r2SCAN run on Pt4FeMn3 (P4/mmm), fixed Mn3FeCo4 cell finished: total magnetic moment per atom = 2.1 Bohr magnetons per atom
PBEsol run on CdZnSbN3 (Cm) finished: volume = 14 Å^3/atom
LDA run on MnRuRhGe (F-43m) (remark: without LO-TO splitting) finished: maximum zone-center phonon frequency (no LO-TO splitting) = 248 cm^-1
optB88-vdW run on Ta2IrAl5 (C2/m) finished: theoretical bandgap = 0.0 eV
r2SCAN run on AgBiTe (C2/c) finished: volume = 30 Å^3/atom
LDA run on AlIn4P4Sb (Imm2), at 2 GPa (remark: doubtful) finished: hole effective mass mh* harmonically averaged over directions = 0.123 m₀
SevenNet-l3i5 (machine-learned potential) run on Rh2MoMn (P4/mmm) (remark: not the ground state) finished: volume = 14 Å^3/atom
PET-OMat-S+D3(BJ) (machine-learned potential) run on Al2TeO6 (P-31m) (remark: without LO-TO splitting) finished: maximum zone-center phonon frequency (no LO-TO splitting) = 739 cm^-1
TM run on Rh3Mn2P (P-3m1) finished: formation energy from the elements = -0.3 eV per atom
SevenNet-l3i5 (machine-learned potential) run on CoOsV6 (Pm-3) finished: Voigt–Reuss–Hill shear modulus = 64.11 GPa, VRH Young's modulus = 177.0 GPa, c11 = 322.9 GPa, c12 = 208.8 GPa, c44 = 69.27 GPa, Poisson's ratio (Voigt–Reuss–Hill average) = 0.381
rVV10 run on CoCdSe2 (P-4m2) (remark: not the ground state) finished: total magnetic moment per atom = 0.7 Bohr magnetons per atom
r2SCAN run on YSc2As3 (I4/mmm) finished: lowest Γ-point phonon frequency excluding acoustic modes (imaginary reported as negative) = 87.59 cm^-1
PBEsol run on InAg6V (P4/mmm) (remark: not the ground state) finished: B0 = 111 GPa
HSE06 run on Mo2Cu2O7 (P-1) finished: theoretical bandgap = 2.2 eV
HSE06+D3 run on W2TiO8 (P-3m1) finished: mass density = 5.301 g/cc, mean distance to the closest neighbouring atom = 1.779 Å, cell parameter a = 5.651 Å, c = 6.157 Å, mean distance d_avg of the 6 nearest atoms from the Ti site = 1.930 Å
PBEsol run on MoVZr3C5 (Cm) finished: volume = 11 Å^3/atom
HISS run on CrKF6 (R-3), parallel spin configuration finished: largest local magnetic moment (spin contribution) = 0.856 μB
PBEsol run on In2GaFe5 (P4/mmm) finished: formation energy from the elements = 0.2 eV per atom
HSE06 run on Cd3PbS3Te (R3m) (remark: doubtful: it includes the strain energy of another functional's geometry) finished: formation energy from the elements = -0.6 eV per atom
HSE06 run on AuNaCaGeS4 (C2), (010) biaxial strain, ε∥ = -4.5%, ε⊥ = 0 finished: average electron effective mass = 0.49 m₀
r2SCAN+D3(BJ) run on C4H12I4N2 (P-1), at 9 GPa finished: hole effective mass mh* harmonically averaged over directions = 1.211 m₀
PBEsol run on Rh4YSi6 (I-42m) finished: theoretical bandgap = 0.0 eV
TASK run on CaInVF6 (P312), +1% uniaxial strain along [0001] finished: total magnetic moment per atom = 0.2 Bohr magnetons per atom
LDA run on C20H16Br4FeS8Se8 (P-1), -1.6% biaxial strain in the (010) plane finished: total magnetic moment per atom = 0.1 Bohr magnetons per atom
HSE06+D3(BJ) run on C6H22Br4N2Sn (P-1) finished: theoretical lowest direct band-gap energy E_dir = 5.202 eV
HSE06 run on Na2ZrSeO6 (R-3), on the lattice of Na2ZrTeO6 finished: theoretical lowest direct band-gap energy E_dir = 3.066 eV
HSE06 run on Pt5La2Si2 (P4/mmm) finished: theoretical bandgap = 0.0 eV
HSE06+D3(BJ) run on TeSe2 (Pa-3) finished: formation energy from the elements = 0.2 eV per atom
r2SCAN+rVV10 run on GaNi5P (P4/mmm) finished: D(E) averaged from about 0.2 eV below to about 0.2 eV above EF = 0.171 states/eV per atom
LDA run on Au4B (R-3m), -0.8% isotropic strain within the (0001) plane finished: D(E) averaged from about 0.2 eV below to about 0.2 eV above EF = 0.348 states/eV per atom
PET-OMat-S (machine-learned potential) run on SrCaIr3Rh (R-3m), R-3m order with 25% unlike pairs finished: formation energy from the elements = -0.4 eV per atom
rVV10 run on C7H7N5O2S (P-1), at 1.5 GPa finished: volume = 10 Å^3/atom; vs expt.: C7H7N5O2S (P-1) at ambient pressure: volume 10.99 Å³/atom (296 K, diffraction)